We ran PET-OMAD-S+D3(BJ) (machine-learned potential) on Ga2O3 [R-3] and found that its V/N is 10.0 A^3/atom. Measurements on Ga2O3 (C2/m) find a volume of 10.44 Å³/atom (273 K, diffraction).